| crystal | symmetry | case | functional | result | experiment |
|---|---|---|---|---|---|
| SbSe | P-3m1 | - | r²SCAN+D4 | B0 32 GPa | - |
| Mg2Ta9Be36C28 | P4/mmm | - | DFT-r2SCAN | B0 224 GPa | - |
| Ni5SrSi2P | Cmcm | - | DFT-r2SCAN | net spin moment 0.00 μB/atom | - |
| Ta3C | P-1 | - | DFT-r2SCAN | mass per unit volume 15.39 g/cm³; energy above the convex hull of competing phases 45 meV atom⁻¹; atomisation energy per atom 8.35 eV/atom; density of states at the Fermi energy 0.43 per eV per atom | - |
| vacancy-ordered double perovskite PtCs2I6 | - | - | r²SCAN+rVV10 | net spin moment 0.00 μB/atom | - |
| ScYO3 | Ibca | - | DFT-HSE06 | calculated minimum direct band gap 5.64 eV | - |
| Ti3C | Fddd | - | DFT-r2SCAN | mass per unit volume 4.43 g/cm³; energy above the convex hull of competing phases 102 meV atom⁻¹; atomisation energy per atom 5.88 eV/atom; density of states at the Fermi energy 0.70 per eV per atom | - |
| UAu2Te6 | Cmcm | - | r²SCAN+rVV10 | mass per unit volume 8.99 g/cm³; energy above the convex hull of competing phases 150 meV atom⁻¹; atomisation energy per atom 3.44 eV/atom; density of states at the Fermi energy 0.60 per eV per atom | - |
| Li7NaI8 | Fm-3m | - | DFT-r2SCAN | B0 20 GPa | - |
| MnRuAs | P4/nmm | - | DFT-r2SCAN | E_form -0.35 eV/atom | - |
| (110)-oriented AlLa3O surface | Pm-3m | - | r²SCAN+rVV10 | E_vac − EF 2.77 eV | - |
| VInO3 | P-1 | - | r²SCAN+U | mass per unit volume 6.19 g/cm³; energy above the convex hull of competing phases 47 meV atom⁻¹ | - |
| (150)-oriented FeLaGeSi surface | Cmcm | - | DFT-r2SCAN | E_vac − EF 3.62 eV | - |
| YCr6Sn2Ge4 | P6/mmm | - | DFT-PBEsol | B0 168 GPa | - |
| CoW2TiB3 | Cmcm | - | DFT-r2SCAN | average volume per atom 10.2 Å^3/atom | - |
| KAuCl4 | Cmcm | - | DFT-HSE06 | E_form -0.98 eV/atom | KAuCl4 (P21/c): formation enthalpy -1.052 eV/atom (isoperibol solution calorimetry) |
| Co4B2H | I-42m | double counting: fixed, kelvin: 600 | PBEsol+DMFT at 600 K with a fixed double counting, paramagnetic | DMFT gap in the paramagnetic phase 0.0 eV; DFT+DMFT mass enhancement factor 1.70; Sommerfeld coefficient γ per formula unit from DMFT 40.7 mJ/(mol K²); DMFT long-time local moment along one axis in the paramagnetic state, maximum over sites 0.40 μ_B; largest equal-time local moment along one axis in DMFT 1.47 μ_B | - |
| Sc3Zr4S7 | P-6 | - | r²SCAN+rVV10 | B0 128 GPa | - |
| Si2ON2 | Cmc21 | - | DFT-r2SCAN | B0 136 GPa | - |
| InPdF5 | P63/mmc | - | DFT-r2SCAN | net spin moment 0.00 μB/atom | - |
| BaCs2I4 | C2 | - | DFT-r2SCAN | net spin moment 0.00 μB/atom | - |
| W2BeMgN4 | R3m | - | DFT-r2SCAN | mass per unit volume 10.16 g/cm³; energy above the convex hull of competing phases 44 meV atom⁻¹; atomisation energy per atom 6.03 eV/atom | - |
| AuSe2 | C2/m | - | the learned potential PET-MAD, at its own relaxed structure and not DFT's | equilibrium volume predicted by a machine-learned interatomic potential 26.99 Å^3/atom; ML-potential energy of formation for structures optimised with the same potential 0.016 eV/atom; formation energy with respect to competing phases, with relaxations and energies from the same ML interatomic potential 98 meV atom⁻¹ | - |
| Ga2Ge3N4 | P21 | - | DFT-r2SCAN | mass per unit volume 5.56 g/cm³; energy above the convex hull of competing phases 84 meV atom⁻¹; atomisation energy per atom 4.32 eV/atom | - |
| BaSb2 | P21/m | - | r²SCAN+rVV10 | mass per unit volume 5.96 g/cm³; energy above the convex hull of competing phases -8 meV atom⁻¹; atomisation energy per atom 3.49 eV/atom; density of states at the Fermi energy 0.08 per eV per atom | - |
| ScCrTaO7 | C2 | - | r²SCAN+rVV10 | average volume per atom 13.6 Å^3/atom | - |
| NbNiYO5 | P1 | - | r²SCAN+U | average volume per atom 11.7 Å^3/atom | - |
| Fe(OH)3·H2O | R3 | - | r²SCAN+U+rVV10 | calculated energy band gap 2.60 eV | - |
| BeZrB | P63/mmc | - | DFT-r2SCAN | average volume per atom 11.7 Å^3/atom | - |
| ZnNiSb2O5 | P1 | - | r²SCAN+U+rVV10 | E_form -1.43 eV/atom | - |
| Mn3C6N8S3 | P-6 | - | r²SCAN+rVV10 | magnetization allowing for noncollinear spins 0.00 T; net magnetisation per magnetic atom with non-collinear spins allowed 0.00 μ_B | - |
| Hg2SiSF6 | Fd-3m | - | DFT-HSE06 | calculated minimum direct band gap 3.94 eV; calculated band gap in the presence of spin-orbit coupling 3.93 eV | - |